Task: estimate the DFT (PBE) result for the (010) surface of monoclinic HfO2 (space group P21/c) (10.3 Å film).
Answer: VBM depth below vacuum 3.61 eV

Task: estimate the DFT-LDA result for SbAs₃ (space group R3m, no. 160).
Answer: formation energy from the elements 0.01 eV per atom

Task: estimate the DFT (PBE) result for 2H-BaMnO₃ (space group P6₃/mmc, no. 194) (remark: not the ground state).
Answer: largest on-site spin moment 2.813 μB
In the lab, it shows an ordered moment of 1.31 μB (for Mn, 1.7 K, neutron powder diffraction).

Q: What does DFT-LDA give for an atomically thin sheet of Bi₂Te₂Se (space group R3̄m, no. 166) (2 layers)?
A: The E_vac − E_CBM is 4.80 eV.

Task: estimate the rev-vdW-DF2 result for an atomically thin sheet of CdI2-type FeI₂ (2 layers) (remark: not the ground state).
Answer: DOS near E_F (about ±0.2 eV) 1.105 states/eV per atom, spin polarization near the Fermi level -96.75 % and largest on-site spin moment 3.361 μB

Q: What does DFT (PBEsol) give for PbTiO3 (space group R3m) (remark: doubtful)?
A: The unit-cell edge length c is 6.897 Å.

Task: estimate the WC result for the (1 0 0) facet of BaMgSi (space group P4/nmm, no. 129) (4.6 Å film).
Answer: theoretical energy gap 0.41 eV

Q: What does PBE+D3(BJ) give for Bi substituting for S in Mo2SSeTe2 (space group P3m1) (1 in 4)?
A: The lattice constant a is 3.376 Å, the unit-cell edge length c is 13.08 Å, the doped-site bond distance d_avg, averaged over the 3 nearest neighbours is 2.807 Å and the change in cell volume per atom is 2.585 %.

Task: estimate the WC result for S at the N position (S_N) in δ-HfN (12.5% S).
Answer: DOS near E_F (about ±0.4 eV) 0.277 states/eV per atom

Q: What does rVV10 give for Nb at the Zr position (Nb_Zr) (site 2 of 2) in ordered Hf₀.₂₅Zr₀.₇₅O₂ (space group Amm2, no. 38) (1 in 6)?
A: The theoretical maximum gap around the Fermi energy is 3.302 eV and the theoretical energy gap between occupied and unoccupied states is 0.000 eV.

Q: What does HSE06@PBE give for the (112̄0) facet of alpha-GeTe (space group R3m, no. 160) (16.9 Å film)?
A: The E_vac − E_CBM is 3.96 eV.
Experiment gives GeTe (R3m) an electron affinity of 4.2 eV (2e+20 carriers per cm³, from Al-Al2O3-GeTe junction, tunnelling).

Q: What does PBE+D3(BJ) give for a sheet of Cu2WP2Cl2 (space group Fmm2) (2 layers) (remark: doubtful)?
A: The VBM depth below vacuum is 3.83 eV.